Simulation summary

In experiments on unstrained SiC (4H, P63mc), the static permittivity is 10 (300 K). We ran DFT (PBEsol) on 4H-carborundum (+0.5% (10$\bar{1}$0) biaxial strain) and found that its total (electronic + ionic) dielectric constant is 10.6.
We ran PBEsol+D3(BJ)-ATM on anhydrous lithium hydroxide (LiOH) (P4/nmm) (-1.6% [110] uniaxial strain) and found that its total (electronic + ionic) dielectric constant is 8.2.
When unstrained PbF2 (phase not stated) is measured, the static permittivity is 26.3 (298 K). We ran DFT (PBEsol) on α-lead difluoride (+1% biaxial (010) strain at constant perpendicular cell length) and found that its total (electronic + ionic) dielectric constant is 38.0.
In experiments on SrF2 (fluorite, Fm-3m) at ambient pressure, the static permittivity is 6.5 (298 K). When cubic SrF2 (Fm-3m) (at 6 GPa) is calculated with PBE+D4, the total (electronic + ionic) dielectric constant is 6.1.
When ordered In$_{0.25}$Ga$_{0.25}$Al$_{0.5}$N (P3m1) (+1% [0001] uniaxial strain) is calculated with DFT (PBE) (remark: doubtful), the total (electronic + ionic) dielectric constant is 10.7.
We ran DFT (PBEsol) on HgK$_{2}$O$_{2}$ (I4/mmm) (+1% [110] uniaxial strain) and found that its total (electronic + ionic) dielectric constant is 6.6.
As measured, Ti0.5Si0.5O2 (alloy) has a static permittivity of 23 (sol-gel film calcined at 600 C, 0.5 kHz to 13 MHz, approximate). When titanium orthosilicate (TiSiO$_{4}$) (F$\bar{4}$3m) (+1.5% biaxial (001) strain at constant perpendicular cell length) is calculated with DFT (PBE), the total (electronic + ionic) dielectric constant is 5.1.
When ordered Hf$_{0.5}$Zr$_{0.5}$S$_{2}$ (P$\bar{3}$m1) (uniaxially strained by -2.4% along [1$\bar{1}$00], zero transverse strain) is calculated with PBE+D3(BJ), the total (electronic + ionic) dielectric constant is 34.9.
We ran DFT (PBEsol) on Al$_{2}$InP$_{3}$ (P3m1) (-1.2% (0001) biaxial strain) and found that its total (electronic + ionic) dielectric constant is 11.3.
Experiment gives unstrained ThO2 (Fm-3m) a static permittivity of 18.9 (low-frequency dielectric measurement). We ran DFT (PBEsol) on ThO2 (Fm-3m) (+2% biaxial strain in the (001) plane) and found that its total (electronic + ionic) dielectric constant is 22.1.
When CaMgS2 (R-3m) is calculated with DFT (PBE), the total (electronic + ionic) dielectric constant is 14.1.
We ran DFT (PBEsol) on ordered Mg$_{0.5}$Zn$_{0.5}$O (P$\bar{4}$m2) and found that its total (electronic + ionic) dielectric constant is 7.5.
We ran DFT (PBEsol) on Tl3VSe4 (I-43m) and found that its total (electronic + ionic) dielectric constant is 23.2.
We ran DFT (PBEsol) on cristobalite-type boron arsenate and found that its total (electronic + ionic) dielectric constant is 5.8.
When unstrained Na2O (Fm-3m) is measured, the static permittivity is 15 (at 450 MHz). When antifluorite sodium monoxide (+2.4% [111] uniaxial strain) is calculated with DFT-LDA, the total (electronic + ionic) dielectric constant is 6.8.
When ordered Ge$_{0.5}$Si$_{0.5}$O$_{2}$ (Cmmm) (-2.4% [100] uniaxial strain) is calculated with DFT (PBE), the total (electronic + ionic) dielectric constant is 13.0.
When ordered Na$_{0.5}$Li$_{0.5}$Cl$_{0.5}$Br$_{0.5}$ (R3m) (external pressure of 1 GPa) is calculated with DFT (PBE), the total (electronic + ionic) dielectric constant is 10.1.
When PbFCl-type barium hydride bromide is calculated with DFT (PBE), the total (electronic + ionic) dielectric constant is 10.1.
In experiments on unstrained LiIO3 (P63), the static permittivity is 6.6 (for longitudinal-wave transducer element). We ran DFT (PBEsol) on α-lithium iodate (+3% [0001] uniaxial strain) and found that its total (electronic + ionic) dielectric constant is 8.6.
Experimentally, ZnS (F-43m) has a static permittivity of 8.9 (300 K, oscillator fit to infrared reflectivity). When 6H-zinc(II) sulfide (P6$_{3}$mc) (starting from P63mc structure 2) is calculated with DFT (PBE), the total (electronic + ionic) dielectric constant is 9.3.
When Sc2InN3 (P-3m1) (+3% biaxial strain in the (0001) plane, other dimensions held) is calculated with DFT-LDA, the total (electronic + ionic) dielectric constant is 62.9.
We ran DFT (PBEsol) on GaLiMo$_{2}$O$_{8}$ (P$\bar{1}$) and found that its total (electronic + ionic) dielectric constant is 10.6.
We ran DFT (PBEsol) on GeCO4 (F-43m) and found that its total (electronic + ionic) dielectric constant is 6.6.
We ran DFT (PBE) on CdF$_{6}$Sn (R$\bar{3}$) (+4.5% biaxial (0001) strain at constant perpendicular cell length) and found that its total (electronic + ionic) dielectric constant is 5.6.
We ran DFT (PBEsol) on MgO$_{3}$Zn$_{2}$ (R3) (external pressure of 10 GPa) and found that its total (electronic + ionic) dielectric constant is 7.4.
When ClI$_{2}$K$_{3}$ (P$\bar{3}$m1) (-1.2% (11$\bar{2}$0) biaxial strain) is calculated with DFT (PBEsol), the total (electronic + ionic) dielectric constant is 5.5.
When InS (R3m) is calculated with PBE+D3(BJ) (remark: doubtful), the total (electronic + ionic) dielectric constant is 9.9.
When ordered Ga$_{0.5}$Sc$_{0.5}$N (P3m1) is calculated with DFT (PBE), the total (electronic + ionic) dielectric constant is 13.3.
In experiments on unstrained BN (cubic), the static permittivity is 7.1 (polycrystal, 298 K, hot-pressed compact of crystallites, infrared reflectivity oscillator analysis). We ran DFT (PBE) on wurtzite boron nitride (uniaxially strained by -2.4% along [11$\bar{2}$0], zero transverse strain) and found that its total (electronic + ionic) dielectric constant is 6.8.
When GeN$_{4}$Si$_{2}$ (P1) (uniaxially strained by +1% along [010], zero transverse strain) is calculated with DFT (PBEsol), the total (electronic + ionic) dielectric constant is 8.8.
When N$_{2}$NaTa (R$\bar{3}$m) is calculated with DFT (PBEsol), the total (electronic + ionic) dielectric constant is 392.0.
Experiment gives unstrained MgSiO3 (phase not stated) a static permittivity of 6 (ceramic, at 1 MHz). We ran DFT (PBE) on MgSiO3 (R3c) (+1.2% biaxial strain in the (0001) plane) and found that its total (electronic + ionic) dielectric constant is 15.2.